When Na2CsNbO4 (space group I-42m, No. 121) is calculated with hybrid DFT (HSE06), the mean atomic volume is 18.2 Å³ per atom.

We ran DFT (PBEsol) on ordered Ga2.5Al0.5NP2 (space group P3m1, No. 156) and found that its mean atomic volume is 17.1 Å³ per atom.

We ran r2SCAN+SOC on SrAu2GaSn (space group I-4m2, No. 119) and found that its mean atomic volume is 23.3 Å³ per atom.

When La6Al2O (space group Fm-3m) (+0.75% uniaxial strain along [110]) is calculated with DFT (PBEsol), the mean atomic volume is 27.3 Å³ per atom.

When Cu2O (space group Pn-3m) (+1.5% uniaxial strain along [111]) is calculated with LDA+U, the mean atomic volume is 11.9 Å³ per atom. In the lab, unstrained Cu2O (Pn-3m) shows a volume of 12.97 Å³/atom (diffraction).

When ordered Al2Se1.5S1.5 (space group P1, No. 1) is calculated with DFT (PBEsol), the mean atomic volume is 23.0 Å³ per atom.

When Al4NSb3 (space group I-42m, No. 121) (uniaxial [110] strain of +3%) is calculated with r2SCAN+SOC, the mean atomic volume is 23.2 Å³ per atom.

When Ga2Al5As2Sb5 (space group R3m, No. 160) (uniaxial [0001] strain of +1.2%) is calculated with DFT (PBEsol), the mean atomic volume is 27.3 Å³ per atom.

We ran HSE06+D3(BJ) on ordered NbS0.75Se1.25 (space group P3m1, No. 156) and found that its mean atomic volume is 19.7 Å³ per atom.

We ran MACE-MPA-0 (machine-learned potential) on ordered CsZnAs0.25P0.75 (space group Imm2, No. 44) and found that its mean atomic volume is 30.3 Å³ per atom.

We ran r2SCAN+D3(BJ)-ATM on Si5C3 (space group R3m, No. 160) (uniaxial [0001] strain of -2%) and found that its mean atomic volume is 12.2 Å³ per atom.

When LiO (space group P4_2/mnm, No. 136) (uniaxial [100] strain of +0.8%) is calculated with AM05, the mean atomic volume is 10.0 Å³ per atom. As measured, unstrained LiO (P63/mmc) has a volume of 8.37 Å³/atom (diffraction).